First-principles data

compound; symmetry; case; functional; remark; result; expt.
PbIrNb; F-43m, #216; -; PBEsol; doubtful; ε(0) 34.3; -
Cu2Ga3; P-3m1; -; r2SCAN; -; DOS near EF (about ±0.2 eV) 0.357 states/eV per atom; -
Ga₂Se₂S; Cm, #8; -; PET-MAD-S 1.6 (machine-learned potential); -; "Hill-averaged shear modulus GH 15.97 GPa; Hill-averaged Young's modulus 39.01 GPa; Γ-point frequency of the computational cell's topmost phonon branch 368.5 1/cm; mixing enthalpy with respect to Cm Ga₂S₃ and Cm Ga₂Se₃ 8.792 meV atom⁻¹; VRH Poisson's ratio 0.221; aggregate compressional wave velocity VP 3.273 km s⁻¹"; -
beta-molybdenum digermanide; -; -; PET-MAD-S 1.6 (machine-learned potential); -; atomic volume 15.0 Å³ per atom; MoGe2 (Pnma): volume 15.65 Å³/atom (diffraction)
Sn₂Si₃Se₆; C2, #5; -; r2SCAN; -; frequency of the lowest Γ-point optical mode (negative values denote imaginary frequencies) -125.8 1/cm; -
La₂MgSiO₆; R-3, #148; -; DD-r²SCANH; -; computed E_gap 6.37 eV; -
MnZn12; Im-3; -; r2SCAN; -; magnetic moment per atom 0.27 μB/atom; -
MnRhF6; R-3; on the lattice of CoRhF6; r²SCAN-L; -; magnetic moment per atom 0.50 μB/atom; -
AlGaSrTeSe₃; Aem2, #39; in the SrInAlTeSe₃ lattice; r2SCAN; -; "mean nearest-neighbour distance 2.588 angstrom; ⟨d⟩ from the Ga site to its 4 NNs 2.528 angstrom"; -
ZrGaAl; Pmma; -; PET-MAD-S 1.6 (machine-learned potential); doubtful: it relaxed to a cell whose proportions differ from the given one's by over 8%; incompressibility 106 GPa; -
Bi₂Te₂S; C2/m, #12; -; MACE-MPA-0+D3(BJ) (machine-learned potential); -; atomic volume 30.9 Å³ per atom; Bi2Te2S (R-3m): volume 32.29 Å³/atom (diffraction)
TiSnSSe₃; P3m1, #156; -; BEEF-vdW; -; enthalpy of formation -0.72 eV per atom; -
ordered ZnS₀.₂₅Se₀.₂₅Te₀.₅; P3m1, #156; -; r2SCAN; -; enthalpy of formation -0.68 eV per atom; -
thiophosphoryl trifluoride; Pmn2₁, #31; pressure: 1.5 GPa; HSE06+D3; -; computed E_gap 6.08 eV; -
WVNbTi; F-43m, #216; -; r²SCAN+rVV10; -; atomic volume 15.8 Å³ per atom; -
TiMoGe2Si2; Amm2; -; r²SCAN+SOC; -; DOS near EF (about ±0.2 eV) 0.391 states/eV per atom; -
Ni₂PdPtSi₂; P3m1, #156; -; HSE06; -; computed E_gap 0.00 eV; -
Cd4STe3; Pmm2; -; PET-MAD-S 1.6 (machine-learned potential); without LO-TO splitting; highest phonon wavenumber at q = 0 (without LO–TO splitting) 245 1/cm; -
LaKSi₂O₆; Fm-3m, #225; -; PBEsol; -; effective mass of electrons 0.33 mₑ; -
Ga₂InSb₃; I-4m2, #119; pressure: 1 GPa; r²SCANh; -; computed E_gap 0.67 eV; -
TiNbMoCu; F-43m; +0.5% biaxial strain in the (001) plane; HSEsol; -; "DOS near EF (about ±0.2 eV) 0.743 states/eV per atom; Fermi velocity averaged over the Fermi surface 4.196 10⁵ m/s; strain energy Es 0.414 meV atom⁻¹; avg. in-plane stress (+ = tension) 0.958 GPa"; -
Au₂Ge₂BiSb; Pm, #6; uniaxially strained by +0.5% along [001]; r2SCAN; -; frequency of the lowest Γ-point optical mode (negative values denote imaginary frequencies) 38.39 1/cm; -
Ga₂BaAs₂; R-3m, #166; -; MGGAC; -; effective mass of electrons 0.40 mₑ; -
Bi₂AuNi; P-3m1, #164; -; OFR2; -; DOS near EF (about ±0.2 eV) 0.486 states/eV per atom; -